formula  symmetry  system  method  remark  result  expt.
Sr7NiSn8O24  Pm  -  r2SCANh  the magnetic order is undecided  net magnetization 0.05 μB/atom  -
RaB₂O₄(01-15) surface  #148  -  r2SCAN+rVV10  -  ionization energy 5.23 eV  -
BaYCuTe₃  #63  -  the study of doping limits (r2SCAN, against HSE06's band edges)  -  p-type Fermi level limit above Ev -0.27 eV; n-type Fermi-level limit below EC 0.36 eV  -
W₂O₃(PO₄)₂  #14  element: O, face: (0 1 0)  r2SCAN+U  -  formation energy of a surface O vacancy 2.66 eV  -
Ru₃Ta₇O₂₀  #65  -  r²SCAN  -  compression modulus 239 GPa  -
K9HC13O(OH)8  P-1  -  r2SCAN+rVV10  -  net magnetization 0.00 μB/atom  -
BaLa₂NiO₅  #140  -  r²SCAN  -  net magnetization 0.00 μB/atom  -
Ti₆Al₂O(111) surface  #225  -  r²SCAN  -  vacuum work function 4.37 eV  -
orthorhombic calcium hafnate  -  -  HSEsol  -  E_form -3.56 eV per atom  formation enthalpy -433 kcal/mol, or -3.755 eV/atom (298 K)
CuGe₁₂Si₁₆P₃  #1  -  r²SCAN  -  E_form 0.02 eV per atom  -
Ti₇N₆  #148  -  r²SCAN  -  V/N 10.2 Å³ per atom  -
r-boron nitride  -  -  r2SCAN+D4  -  V/N 8.9 Å³ per atom  BN (F-43m): volume 5.91 Å³/atom (diffraction)
Mn₃₁ReN₃₂(101) surface  #221  -  r²SCAN  -  γ_surf 1.57 J/m^2  -
SrRh  I41/amd  -  r²SCAN  -  G 22 GPa; Young's modulus 58 GPa  -
Pt10Au5B2  P31m  -  r²SCAN  -  net magnetization 0.00 μB/atom  -
Cu₂MgSiSe₄  #121  -  r2SCAN+rVV10  -  E_form -0.63 eV per atom  -
Al(NH₃)PO₄(01-12) surface  #143  -  r2SCAN+rVV10  -  γ_surf 0.90 J/m^2  -
NaOH·H₂O  #61  -  r²SCAN  -  net magnetization 0.00 μB/atom  -
CsSc₂Zr₂N₅  #194  -  r²SCAN  -  density 5.68 g/cm^3; E_hull (compound itself excluded from the hull) 26 meV atom⁻¹; atomisation energy per atom 6.12 eV per atom  -
NiAlCrGeO₆(10-14) surface  #146  -  r2SCAN+U  may be polar  γ_surf 1.67 J/m^2  -
pyrochlore calcium pyroantimonate  -  -  r2SCAN+U  -  V/N 12.6 Å³ per atom  volume 12.27 Å³/atom (diffraction)
A15 Mo₃Ga(100) surface  -  -  r²SCAN  -  vacuum work function 4.33 eV  -
Ag₉Au₂Sb  #12  -  r²SCAN  -  net magnetization 0.00 μB/atom  -
Ca₂Cu₆Pt₇AuO₂₄  #2  -  r2SCAN+U  -  V/N 10.6 Å³ per atom  -
Ca5Au2Tl4  Pbam  (111) surface  r²SCAN  -  vacuum work function 3.03 eV  -
In₃AlN₄  #121  -  r2SCAN+rVV10  -  E_form -0.50 eV per atom  -
YPdAu  I4mm  -  r²SCAN  with spin-orbit coupling  E_hull (compound itself excluded from the hull) 49 meV atom⁻¹  -
Co4Ni4PtAl  Cmmm  -  r²SCAN  -  E_form -0.21 eV per atom  -
SrCu  #194  -  r²SCAN  -  density 4.02 g/cm^3; atomisation energy per atom 2.92 eV per atom; density of states at the Fermi level 0.506 per eV per atom  -
Ni₂Co₃Te₈  #164  -  r²SCAN  -  compression modulus 68 GPa  -
GaAl₂Ge₂As₃  #160  -  r²SCAN  -  E_form -0.40 eV per atom  -
Li₈MgAl₁₀O₂₀  #2  -  r²SCAN  -  net magnetization 0.00 μB/atom  -